DFT results

formula	space group	case	method	remark	result	experiment
hexagonal zirconium(IV) selenide (ZrSe<sub>2</sub>)	P-6m2, #187	ultrathin sheet, 3 layers	HSE06+D3	doubtful	IP 6.03 eV	ZrSe2 (P-3m1): ionisation energy = 6.12 eV (single crystal, (001) face, photoemission)
tetragonal Al<sub>2</sub>Mg<sub>6</sub>Sr	P4/mmm, #123	neutral B interstitial, 72-atom cell	optB88-vdW	-	density of states within about 0.4 eV of the Fermi energy 0.432 states/eV per atom	-
CaF2-type nickel disilicide(311)	-	9.8 Å film	GGA-PBEsol	-	vacuum work function 5.01 eV	NiSi2 (Fm-3m): work function = 5.03 eV
karrooite (MgTi2O5)	Cmcm	Ag substituting for Ti, 1 in 12	GGA-PBEsol	-	net spin magnetisation per cell 1 μB; maximum local spin moment 0.303 μB	-
Hg6S5Te	C2	As substituting for S (site 3 of 3), 1 in 15	rev-vdW-DF2	-	substitutional energy 1.26 eV	-
Bi2Al4O9	Pbam	Cr substituting for Bi, 1 in 4	GGA-PBEsol	doubtful: two programs disagree under PBEsol	maximum local spin moment 2.363 μB	-
NiSn3	P63/m	(10-10) surface, 12.2 Å film	optPBE-vdW	doubtful: it includes the strain energy of another functional's geometry	surface energy σ 0.43 J m⁻²	-
orthorhombic AuLaS<sub>2</sub>	Pbcm, #57	Y atom occupying a La lattice site, 1 in 8	SevenNet-l3i5 (machine-learned potential)	-	substitutional energy 0.61 eV	-